We ran SevenNet-l3i5 (machine-learned potential) on In5Al2As4P3 [No. 160] (remark: without LO-TO splitting) and found that its highest Γ-point phonon frequency is 420 cm⁻¹.
We ran DFT-PBEsol on B1 strontium oxide and found that its static relative permittivity is 19.2. In the lab, it shows a static permittivity of 13.2 (NaCl type).
We ran rMS-RPBEl on Al3BN2P2 [No. 156] and found that its ΔEf is -0.62 eV per atom.
When KMg4As3 [No. 166] (keeping the KMg4Sb3 lattice) is calculated with DFT-HSE06 (remark: without LO-TO splitting), the highest Γ-point phonon frequency is 326 cm⁻¹.
When ZrAg5O3 [No. 157] is calculated with DFT-r2SCAN, the bulk modulus B0 is 85 GPa.
When Mg4GeSe3S2 [Cm] is calculated with DFT-PBEsol (remark: doubtful), the mean high-frequency relative permittivity is 10.78 and the direction-averaged n(0) is 3.284.
When GeSi2 [P-3m1] (+1.5% biaxial strain in the (0001) plane) is calculated with WC, the average volume per atom is 21.5 Å3/atom.
When lutetium oxyfluoride (LuOF) [No. 166] is calculated with DFT-HSE06, the computed energy gap is 6.87 eV.
We ran MS0 on Zn2Sc6O [Fm-3m] and found that its computed energy gap is 0.00 eV.
We ran DFT-r2SCAN on Ca3GaAsO3 [No. 194] and found that its harmonic mean of the directional hole effective masses is 0.648 m₀.
When ZrTiB4 [P6/mmm] (1 + 1 superlattice) is calculated with DFT-r2SCAN, the average volume per atom is 9.4 Å3/atom.
When Sn2AsS [No. 166] is calculated with MACE-MPA-0 (machine-learned potential), the bulk modulus B0 is 55 GPa.
When silver cyanide (AgCN) [No. 160] is calculated with TASK, the computed Eg (direct) is 4.976 eV.
We ran DFT-r2SCAN on hexagonal iron germanide [No. 191] and found that its lowest q = 0 optical phonon frequency ν_opt (minus sign if imaginary) is 112.0 cm⁻¹.
When ordered Cd0.5Zn0.5Se [No. 122] is calculated with DFT-PBEsol, the computed Eg (direct) is 0.784 eV. In the lab, Cd0.5Zn0.5Se (alloy, F-43m) shows a band gap of 2.1 eV (experimental value quoted from Adachi's 2009 compilation).
When Y3TiB8 [P6/mmm] is calculated with PET-OMAD-S (machine-learned potential), the average volume per atom is 11.0 Å3/atom.
We ran DFT-PBEsol on Y2PdAg [P4/mmm] (+1% biaxial strain in the (110) plane) and found that its density of states within about 0.2 eV of the Fermi energy is 0.778 states/eV per atom, its E(ε) − E(0) is 1.615 meV atom⁻¹ and its mean biaxial stress (tension positive) is 1.207 GPa.
When ordered Mg0.5Hg0.25Zn0.25S [No. 156] is calculated with DFT-PBEsol, the harmonic mean of the directional hole effective masses is 0.419 m₀, the shear modulus (VRH average) is 19.41 GPa, the VRH Young's modulus is 52.71 GPa, the elastic stiffness constant C11 is 87.72 GPa and the elastic stiffness constant C12 is 49.94 GPa.
We ran DFT-HSE06 on RaSrBr4 [No. 166] and found that its computed energy gap is 5.23 eV.
We ran DFT-PBEsol on InCrO2 [R-3m] (+0.5% biaxial strain in the (11-20) plane) and found that its lowest q = 0 optical phonon frequency ν_opt (minus sign if imaginary) is 59.52 cm⁻¹.
When Rb3BAs2 [No. 15] (at 4.5 GPa) is calculated with MS0, the average volume per atom is 29.7 Å3/atom. Experiment gives Rb3BAs2 (C2/c) at ambient pressure a volume of 34.62 Å³/atom (diffraction).
We ran HSE06+D3(BJ) on aluminum monotelluride (AlTe) [No. 166] (starting from the R-3m structure) (remark: doubtful: it includes the strain energy of another functional's geometry) and found that its energy relative to the R3m phase is 2.76 meV atom⁻¹.
When ordered Ga0.8Al0.2P0.6As0.4 [No. 44] is calculated with DFT-r2SCAN, the ΔEf is -0.54 eV per atom.
We ran HSE12s on NbZrTa2Ge2 [No. 107] and found that its average volume per atom is 17.8 Å3/atom.
When CsCl-type iron monoaluminide is calculated with r2SCAN+rVV10, the computed energy gap is 0.00 eV. Measurements on it find a band gap of 0 eV (metallic, no gap).
When ordered In0.75Ga0.25As0.5Sb0.5 [No. 25] is calculated with DFT-PBEsol, the bulk modulus B0 is 50 GPa.
When ScGe2SbSeS4 [No. 8] is calculated with DFT-r2SCAN, the harmonic mean of the directional hole effective masses is 0.317 m₀ and the highest Γ-point phonon frequency of the simulation cell is 314.1 cm⁻¹.
When MgTiRuIr [No. 216] ((111) biaxial strain, ε = +1%) is calculated with DFT-r2SCAN, the average volume per atom is 14.7 Å3/atom.
We ran DFT-r2SCAN on MgRuO4 [No. 30] ((001) biaxial strain, ε = +0.8%) and found that its maximum first-shell Mg–neighbour separation r_max is 2.099 Å and its ε⊥ (normal to the (001) plane) is -0.877 %.
We ran DFT-HSE06 on Cs2KMoBrF5 [No. 107] ((001) biaxial strain, ε = +1.5%) and found that its computed energy gap is 3.72 eV.
We ran DFT-PBEsol on rocksalt hafnium nitride ((111)-plane biaxial strain: +2%, cell clamped out of plane) and found that its phonon-limited basal-plane resistivity at 300 K is 13.32 micro-ohm cm, its phonon contribution to the c-axis resistivity at 300 K is 13.42 micro-ohm cm, its e-ph coupling constant is 0.786 and its electron mean free path at 300 K is 5.195 nm. When unstrained HfN (fcc, Fm-3m) is measured, the resistivity is 33 μΩ cm. When unstrained HfN (rock-salt, Fm-3m) is measured, the resistivity is 33 μΩ cm (bulk, approximate).
When CdZn3S2Se2 [Amm2] is calculated with DFT (LDA), the bulk modulus B0 is 73 GPa.